Calculated properties

PBEsol run on Ba2Sb2O7 (C2/m) finished: volume = 19.8 Å^3/atom
rVV10 run on trigonal Hf₂TiS₆ (P3̄m1) finished: volume = 21.7 Å^3/atom
HSE06 run on trigonal BaZnO₂ (P3₁21) finished: volume = 16.9 Å^3/atom; vs observed: volume = 16.84 Å³/atom (diffraction)
r2SCAN run on tetragonal KVF₂Cl₂ (P4/mmm) finished: lowest optical phonon frequency at Γ (imaginary shown as negative) = 62.84 cm⁻¹